Simulation summary

When ordered In$_{0.4}$Al$_{0.6}$P$_{0.6}$As$_{0.4}$ (#160) is calculated with HSE, the calculated E$_{gap}$ is 1.56 eV.
We ran SOGGA11-X on radium tin fluoride (RaSnF₆) (No. 148) (at 3 gigapascals) and found that its calculated E$_{gap}$ is 10.03 eV.
We ran WC on Si$_3$Ge$_2$Sn (#119) (P = 3 GPa) (remark: doubtful: the gap is so narrow that the bands may be crossed or inverted) and found that its calculated E$_{gap}$ is 0.05 eV.
As measured, AlMg (phase not stated) has a band gap of 0 eV (metallic, no gap). When AlMg (#123) is calculated with HSE, the calculated E$_{gap}$ is 0.00 eV.
When TiYBr$_2$Cl$_4$ (#1) is calculated with r2SCAN0, the calculated E$_{gap}$ is 3.97 eV.
When ordered CsNa$_{0.5}$Li$_{0.5}$ZnO$_2$ (#8) is calculated with PBE0-1/3+SOC, the calculated E$_{gap}$ is 5.00 eV.
When Al$_2$CuLiSeTe$_3$ (#1) is calculated with HSE, the calculated E$_{gap}$ is 2.56 eV.
When Ga2BSb3 (Imm2) is calculated with GGA-PBEsol, the calculated E$_{gap}$ is 0.00 eV.
When Hf2PtSe3Te3 (Cm) (-1% uniaxial strain along [010]) is calculated with HSE06+D3(BJ), the calculated E$_{gap}$ is 0.73 eV.
We ran DFT-LDA on SrMnIrP2 (I-4m2) and found that its calculated E$_{gap}$ is 0.00 eV.
When TlNaS (#156) is calculated with rSCAN, the calculated E$_{gap}$ is 1.92 eV.
When CdFr$_2$H$_4$ (#139) (sheared by +1.8% between the [001] and [110] axes) is calculated with HSE, the calculated E$_{gap}$ is 2.27 eV.
When Ga$_2$MgTe$_4$ (#111) is calculated with DD-r2SCANH, the calculated E$_{gap}$ is 1.68 eV.
When B2 MnZn (#221) (in the unit cell of TaMn) is calculated with HSE, the calculated E$_{gap}$ is 0.00 eV.
When GaInAlBAs$_4$ (#6) (P = 6 GPa) is calculated with DFT-LDA, the calculated E$_{gap}$ is 0.30 eV.
We ran WC on VTaSi$_4$ (#8) (in the unit cell of TaNbSi$_4$) and found that its calculated E$_{gap}$ is 0.00 eV.
When V4AuGa (Cmmm) is calculated with HISS, the calculated E$_{gap}$ is 0.00 eV.
When Mg$_2$OS (#59) (P = 6 GPa) is calculated with PBEsol+D3, the calculated E$_{gap}$ is 3.17 eV.
We ran HSE12 on Mg$_3$NF$_3$ (#221) and found that its calculated E$_{gap}$ is 5.88 eV.
We ran HSE on LaZn2GaAl (Imm2) and found that its calculated E$_{gap}$ is 0.00 eV.
When AuKRbSb (#11) is calculated with GGA-PBEsol, the calculated E$_{gap}$ is 0.91 eV.
We ran SG4 on ordered MoGe$_{0.5}$Si$_{1.5}$ (#5) (in the unit cell of Ti$_2$GeSi$_3$) and found that its calculated E$_{gap}$ is 0.00 eV.
When In$_2$AgPS$_2$ (#119) (in the unit cell of AgIn$_2$AsS$_2$) is calculated with GW (G0W0@r2SCAN), the calculated E$_{gap}$ is 0.92 eV.
We ran HSE on PtRh$_3$ (#65) and found that its calculated E$_{gap}$ is 0.00 eV.
We ran TM on ZrGaTl2 (I4/mmm) and found that its calculated E$_{gap}$ is 0.00 eV.
We ran GLLB-SC on TiLi$_2$N$_2$ (#164) (in the unit cell of Li$_2$HfN$_2$) and found that its calculated E$_{gap}$ is 2.24 eV.
In experiments on CdTe (P63mc), the band gap is 1.47 eV (film, UV-Vis absorption). When hexagonal CdTe is calculated with HSE, the calculated E$_{gap}$ is 1.55 eV.
When SrCsCO$_3$F (#187) ((11-20) plane strained biaxially by +1.5%) is calculated with DD-RSH-CAM, the calculated E$_{gap}$ is 9.02 eV.
When CaO$_2$ (#63) (in the unit cell of SrO$_2$) is calculated with HSE, the calculated E$_{gap}$ is 4.15 eV.
We ran r2SCAN+rVV10+SOC on GaRh$_7$ (#225) (under uniaxial strain of +0.8% in the [001] direction) and found that its calculated E$_{gap}$ is 0.00 eV.
When Pt2Pd2In (Immm) is calculated with HSE, the calculated E$_{gap}$ is 0.00 eV.
We ran HSE12+SOC on WNb$_2$CN$_2$ (#38) and found that its calculated E$_{gap}$ is 0.00 eV.